orthorhombic Al5As4LiTe2 (Pmc2_1, No. 26) | r2SCAN+rVV10 | average volume per atom: 24.7 Å³/atom
C40 Ge2Nb | revTPSS | average volume per atom: 15.8 Å³/atom
alpha-ThSi2-type Ge2La | r²SCAN | average volume per atom: 24.1 Å³/atom
orthorhombic CoGe2Ho (Cmcm, No. 63) | r²SCAN | average volume per atom: 17.2 Å³/atom
Ca2Al2O5 (Pmna) | r²SCAN | average volume per atom: 11.3 Å³/atom
alpha-GaLiO2 | r2SCAN+rVV10 | average volume per atom: 8.7 Å³/atom [experiment: GaLiO2 (Pna21): volume 10.75 Å³/atom (diffraction)]
Ta3WSi4As4 (P4mm) | LDA | average volume per atom: 15.3 Å³/atom
rhombohedral Dy2O3 (R-3c, No. 167) | r²SCAN | average volume per atom: 14.5 Å³/atom [experiment: Dy2O3 (Ia-3): volume 15.01 Å³/atom (diffraction)]
hexagonal Al2Cs3F6H3 (P6_3/mmc, No. 194) | r2SCAN+rVV10 | average volume per atom: 18.0 Å³/atom
Hf16Ni31HgAl16 (I-4m2) | LDA | average volume per atom: 13.4 Å³/atom
trigonal Hf5O12Rb4 (P-3, No. 147) | r2SCAN+rVV10 | average volume per atom: 15.8 Å³/atom
rhombohedral Al4Cu3Ni (R-3m, No. 166) | r²SCAN | average volume per atom: 12.6 Å³/atom
Mg8Mo16O31F (Cm) | r2SCAN+U | average volume per atom: 12.2 Å³/atom
hexagonal C3ScSnTaZr2 (P6_3mc, No. 186) | r²SCAN | average volume per atom: 14.8 Å³/atom
trigonal O18TeTl6W2 (P321, No. 150) | r2SCAN+rVV10 | average volume per atom: 13.2 Å³/atom
Ca2FeAlO6 (P21/c) | r2SCAN+U | average volume per atom: 10.1 Å³/atom